InAl2P3 (Pmm2), +3% uniaxial strain along [010] / GLLB-SC / calculated direct band gap: 2.427 eV
Bi2SbGaTe6 (Cm), -0.75% biaxial strain in the (100) plane / r2SCAN+rVV10 (remark: doubtful) / density of states within about 0.2 eV of the Fermi energy: 0.114 states/eV per atom
BrCl₂CsPb perovskite (P4/mmm, tetragonal), +2.25% uniaxial strain along [001], other dimensions held / PET-MAD-S 1.6 (machine-learned potential) / strain energy: 2.775 meV/atom / applied uniaxial stress (σ > 0 for tension): 1.001 GPa
InGaNSb (R3m) / PET-OMat-S (machine-learned potential) / cell volume per atom: 22.4 Å3/atom
Ti3Ru2Al3 (Pmm2), -0.8% uniaxial strain along [100] / r2SCAN / net magnetic moment μ: 0.20 μB/atom
IMgS₂Sc (I4̄m2, tetragonal) / LDA / compression modulus: 60 GPa
AlCu₂Hf (P4mm, tetragonal) / PET-OMat-S (machine-learned potential) / ΔEf: -0.20 eV atom⁻¹
BiLaO₆Sc₂ (I4̄2m, tetragonal) / PBEsol (remark: doubtful) / harmonic average of the effective mass of holes over crystal directions: 1.232 m_e
HfNbRu2O8 (C2/m) / PBE / calculated band gap: 0.00 eV
ZrPtS4 (P2/m) / rev-vdW-DF2 / unit cell dimension a: 5.745 Å / length of lattice vector b: 3.623 Å / c: 5.868 Å / density: 5.643 g/cm^3 / average nearest-neighbor distance: 2.460 Å / conventional unit-cell parameter β: 92.64 °
rock-salt niobium carbide (Fm3̄m, cubic) / PBEsol / θD from the mean sound velocity: 772.9 K [experiment: Debye temperature = 790 K (calorimetric, T³ term of the low-temperature heat capacity)]
GeSi₂Sn (R3m, rhombohedral), -0.5% uniaxial strain along [11-20] / r2SCAN / strain energy: 0.234 meV/atom / applied uniaxial stress (σ > 0 for tension): -0.606 GPa
CoNi₂PtRu₄ (P4/mmm, tetragonal) / MACE-MPA-0 (machine-learned potential) / cell volume per atom: 13.1 Å3/atom
MoSe₂SnTe₂ (P6̄m2, hexagonal) / optB88-vdW / density of states within about 0.2 eV of the Fermi energy: 0.369 states/eV per atom
ZrV2N3 (C2/m) / MACE-MPA-0 (machine-learned potential) (remark: without LO-TO splitting) / highest-frequency Γ mode without LO–TO splitting: 529 1/cm
LaYAl2O6 (R32) / LAK (remark: doubtful: it includes the strain energy of another functional's geometry) / ΔEf: -3.63 eV atom⁻¹
GePtRuSi (P2₁, monoclinic), -1.5% biaxial strain in the (010) plane / PBE / cell volume per atom: 14.2 Å3/atom
HgZn2Pb (F-43m) / r2SCAN / density of states within about 0.2 eV of the Fermi energy: 0.388 states/eV per atom / average Fermi velocity: 11.51 10⁵ m/s
N-phase sodium niobate, +1.5% uniaxial strain along [0001] / optB86b-vdW / CBM effective mass: 1.13 m_e
GeO₂Ti₂, sheet / PBEsol (remark: doubtful) / workfunction: 5.28 eV
BSb (F-43m) / PET-OMat-S+D3(BJ) (machine-learned potential) / cell volume per atom: 17.8 Å3/atom
HfO₃TeZr, sheet, +1% uniaxial strain along a shortest lattice vector / HSE06@PBE / calculated band gap: 1.30 eV
magnesium ferrite (Cmcm, orthorhombic) / PBE / density: 4.802 g/cm^3 / average nearest-neighbor distance: 2.003 Å / unit cell dimension a: 2.900 Å / length of lattice vector b: 9.694 Å / mean bond length between the Fe site and its 6 nearest neighbours: 2.042 Å [experiment: MgFe2O4 (magnesioferrite, Fd-3m): density = 4.487 g/cm³]
NaCoAsO4 (R-3) / PBE+U / unit cell dimension a: 5.075 Å / c: 26.75 Å
CuPtSb (F4̄3m, cubic) / PBE / density: 10.86 g/cm^3 / average nearest-neighbor distance: 2.663 Å / unit cell dimension a: 6.151 Å / mean bond length between the Cu site and its 4 nearest neighbours: 2.663 Å
Cl₃Sb₃Sr₂Zr₂ (Amm2, orthorhombic), on the lattice of Sr2Zr2As3Cl3 / PBE / density of states within about 0.2 eV of the Fermi energy: 0.268 states/eV per atom
Al₂Ga₄P₃Sb₃ (P4̄m2, tetragonal), P-4m2 order with 22% unlike pairs / HSE06 / calculated direct band gap: 0.996 eV
Ni₃Pd₂Pt₃ (Pmmm, orthorhombic) / MACE-MPA-0 (machine-learned potential) / cell volume per atom: 13.9 Å3/atom
MoSnTe₄ (P3m1, trigonal) / r2SCAN+rVV10 / ΔEf: -0.02 eV atom⁻¹
Co₂Pd₃Si₁₀ (I4/mmm, tetragonal), -1.6% biaxial strain in the (001) plane / r2SCAN / cell volume per atom: 14.3 Å3/atom
Ge₃Sn (P6̄m2, hexagonal) / r2SCAN / density of states within about 0.2 eV of the Fermi energy: 0.418 states/eV per atom
Co₃Fe (P4/mmm, tetragonal) / PET-OMat-S (machine-learned potential) / ΔEf: 0.02 eV atom⁻¹